Simulation summary

Calculations on tetragonal Ba$_2$CuO$_2$F$_2$ (I4/mmm) (+3.6% shear, axes [110] and [001]) with DFT-PBEsol (remark: without LO-TO splitting) yield a highest zone-center phonon frequency of 540 cm-1.
Calculations on CaMgAl (Imma) with DFT-r2SCAN yield a volume of 24.3 Å³/atom.
With DFT-r2SCAN, we obtain for trigonal Ti$_3$VAl$_2$N$_2$ (P3m1) a formation energy of -1.19 eV/atom.
Calculations on WPt2 (I4/mmm) (on the lattice of TaPt2) with DFT-PBEsol yield a lowest optical phonon at the zone centre (negative if imaginary) of 56.26 cm⁻¹.
Calculations on cubic VFe$_3$ (Pm-3m) (+0.5% uniaxial deformation along [111]) with SCAN (remark: doubtful) yield a volume of 11.8 Å³/atom.
With DFT-r2SCAN, we obtain for tetragonal Zr$_2$VRh (P4/mmm) (lattice parameters set to Ta$_2$VRh values) a lowest optical phonon at the zone centre (negative if imaginary) of 137.7 cm⁻¹.
Calculations on hexagonal Ti$_3$C$_2$Ta (P6$_3$/mmc) with HISS yield a theoretical band gap of 0.00 eV.
Calculations on BaCaOS (P63mc) with PBEsol+U+D4 yield a volume of 24.7 Å³/atom.
Calculations on tetragonal NbZr$_2$Zn$_3$ (P4/mmm) with r2SCAN+rVV10 yield a volume of 17.4 Å³/atom.
Calculations on tetragonal Sr$_2$Cr$_3$As$_2$O$_2$ (I-4m2) (biaxially strained by -3% in the (001) plane) with DFT-HSE06 yield a theoretical band gap of 0.00 eV.
With rVV10, we obtain for rhombohedral H$_6$S$_2$IBr (R3m) a bulk modulus of 15 GPa.
With BEEF-vdW, we obtain for hexagonal NiSi (P6$_3$/mmc) (remark: without LO-TO splitting) a highest zone-center phonon frequency of 344 cm-1. Measurements on NiSi (Pnma) find a highest zone-centre phonon of 398 cm⁻¹ (film, Raman scattering at room temperature).
Calculations on orthorhombic TiW$_2$NbC$_4$ (Pmm2) with r2SCAN+SOC yield a formation energy of -0.38 eV/atom.
Calculations on orthorhombic WTa$_3$ (Cmmm) with GAM (remark: without LO-TO splitting) yield a highest zone-center phonon frequency of 183 cm-1.
With DFT-r2SCAN, we obtain for tetragonal TiMoN (P4/mmm) a density of states within about 0.2 eV of the Fermi level of 0.792 states/eV per atom, a mean Fermi velocity of 4.112 10⁵ m/s, a Drude plasma energy (mean over directions) of 6.460 eV, a Drude plasma energy (in the basal plane) of 6.949 eV, a Drude plasma energy (along c) of 5.348 eV and a resistivity times mean free path, ρλ (mean over directions) of 6.219 10⁻¹⁶ Ω m².
Calculations on CsAg2F3 (Immm) with PET-MAD-S 1.6 (machine-learned potential) (remark: without LO-TO splitting) yield a highest zone-center phonon frequency of 303 cm-1.
Calculations on CuInAlGa3O8 (R3m) with DFT-PBEsol yield a bulk modulus of 175 GPa.
Calculations on trigonal In$_5$AlP$_4$As$_2$ (P3m1) (lattice parameters set to In$_5$AlP$_4$Sb$_2$ values) with DFT-PBEsol (remark: without LO-TO splitting) yield a highest zone-center phonon frequency of 392 cm-1.
Calculations on monoclinic Pb$_5$SnTe$_6$ (C2/m) (biaxially strained by +0.75% in the (100) plane) with GFN1-xTB (tight binding) yield a lowest optical phonon at the zone centre (negative if imaginary) of 35.69 cm⁻¹.
Calculations on monoclinic Cd$_3$Zn$_3$S$_2$Te$_4$ (Cm) with DFT-PBEsol yield a formation energy of -0.44 eV/atom.
With optB88-vdW, we obtain for trigonal Cs$_2$LiAlF$_6$ (P-3m1) a volume of 16.3 Å³/atom.
Calculations on SiC (P-6m2) with GFN1-xTB (tight binding) yield a theoretical smallest direct gap of 2.285 eV. In experiments on SiC (3C, F-43m), the smallest direct gap is 6.0 eV (298 K).
Calculations on rhombohedral Ga$_2$Al$_3$As$_4$Sb (R3m) with DFT-PBEsol yield a shear modulus (Hill average) of 37.49 GPa, a Young's modulus (Hill average) of 94.48 GPa, an elastic constant C11 of 121.8 GPa, an elastic constant C12 of 39.64 GPa and an elastic constant C13 of 33.79 GPa.
Calculations on monoclinic NaCrTiS$_4$ (Cm) (under 5 GPa pressure) with HLE17 yield a largest spin moment on one atom of 3.223 μB.